[DFT (PBE)] Cd2HgSe3 (P3m1) (remark: doubtful): modulus of rigidity (Hill average) = 13.07 GPa, VRH-averaged elastic modulus E = 35.73 GPa, elastic stiffness constant C11 = 66.21 GPa, elastic stiffness constant C12 = 37.54 GPa, elastic stiffness constant C13 = 30.28 GPa, elastic stiffness constant C33 = 72.60 GPa
[PET-OMAD-S (machine-learned potential)] ordered Na₀.₅Li₀.₅GeTaO₅ (C2), at 2 GPa: volume = 12.1 Å3/atom
[PET-OMat-S+D3(BJ) (machine-learned potential)] defect chalcopyrite ZnGa2Se4 (I-4), +3% biaxial strain in the (001) plane: volume = 24.5 Å3/atom
[GW (G0W0 from PBE)] layered perovskite Li₂SrTa₂O₇ (I4/mmm), +3% uniaxial strain along [001]: calculated band-gap energy = 3.67 eV; vs lab value: unstrained Li2SrTa2O7 (I4/mmm): band gap 3.9 eV (powder, diffuse reflectance)
[PBE+D3(BJ)] ordered Ta₀.₅Nb₀.₅WS₂Se₂ (P6̄m2), +0.8% biaxial strain in the (0001) plane: volume = 19.5 Å3/atom
[DFT (PBE)] rhodium monosilicide (P2₁/c): unit cell dimension a = 4.607 Å, cell parameter along the b axis = 4.596 Å, lattice parameter c = 5.612 Å, mass per unit volume = 8.094 g/cm³, average nearest-neighbor distance ⟨dNN⟩ = 2.421 Å, β (conventional cell) = 115.2 deg; vs lab value: a = 4.588, b = 4.568, c = 5.535 Å (on the paper's own axes); RhSi (cubic, P213): density 8.513 g/cm³
[WC] PbSrTi₂O₆ (P4/mmm), at 10 GPa (remark: doubtful): average electron effective mass = 0.58 m_e
[DFT (PBE)] SnGe2O6 (C222): volume = 18.6 Å3/atom